Rb2CrF5 [P4/mmm], +1.5% biaxial strain in the (001) plane by PBEsol+U -> total magnetic moment per atom 0.00 μB per atom
trigonal ZrFe<sub>5</sub>O<sub>3</sub> [P31m], at the lattice parameters of ZrTi<sub>5</sub>O<sub>3</sub> by PBEsol+SOC -> total magnetic moment per atom 1.60 μB per atom
rhombohedral FePd<sub>3</sub> [R-3m] by optB88-vdW -> total magnetic moment per atom 1.04 μB per atom; vs observed: FePd3 (Pm-3m): saturation moment per atom 1.147 μB (experimental moment per unit cell)
orthorhombic Mn<sub>2</sub>FePd [Pmm2], P = 4 GPa by hybrid DFT (HSE06) -> total magnetic moment per atom 2.98 μB per atom
tetragonal ScMn<sub>2</sub>Si<sub>2</sub> [I4/mmm], at the lattice parameters of ErMn<sub>2</sub>Si<sub>2</sub> by DFT-LDA -> total magnetic moment per atom 0.66 μB per atom
WVS3Se [P3m1, #156], (0001)-plane biaxial strain: +1.5%, cell clamped out of plane by DFT (PBEsol) -> total magnetic moment per atom 0.13 μB per atom
L12 Mn<sub>3</sub>Ge [Pm-3m], uniaxial ε_[001] = +2.4%, ε<sub>⊥</sub> = 0 by WC -> total magnetic moment per atom 1.79 μB per atom; vs observed: unstrained Mn3Ge (D0_22, I4/mmm): saturation moment per atom 0.23 μB (298 K, composition Mn3.4Ge)
tetragonal AgMn<sub>2</sub>TlTe<sub>4</sub> [I-42m] by MS0 -> total magnetic moment per atom 0.00 μB per atom
full-Heusler MnCo<sub>2</sub>Si, +4.5% equibiaxial strain in (110), other strain components zero by SCAN -> total magnetic moment per atom 1.26 μB per atom; vs observed: unstrained MnCo2Si (Fm-3m): saturation moment per atom 1.27 μB (ground state)
hexagonal CoCu<sub>2</sub> [P-62m], at the lattice parameters of CoAl<sub>2</sub> by mTASK -> total magnetic moment per atom 0.73 μB per atom
tetragonal Rb<sub>2</sub>RuClBr<sub>5</sub> [I4mm] by PBEsol+SOC -> total magnetic moment per atom 0.22 μB per atom
Ti3AuN [Pm-3m, #221], (001)-plane biaxial strain: +3%, cell clamped out of plane by DFT-LDA -> total magnetic moment per atom 0.00 μB per atom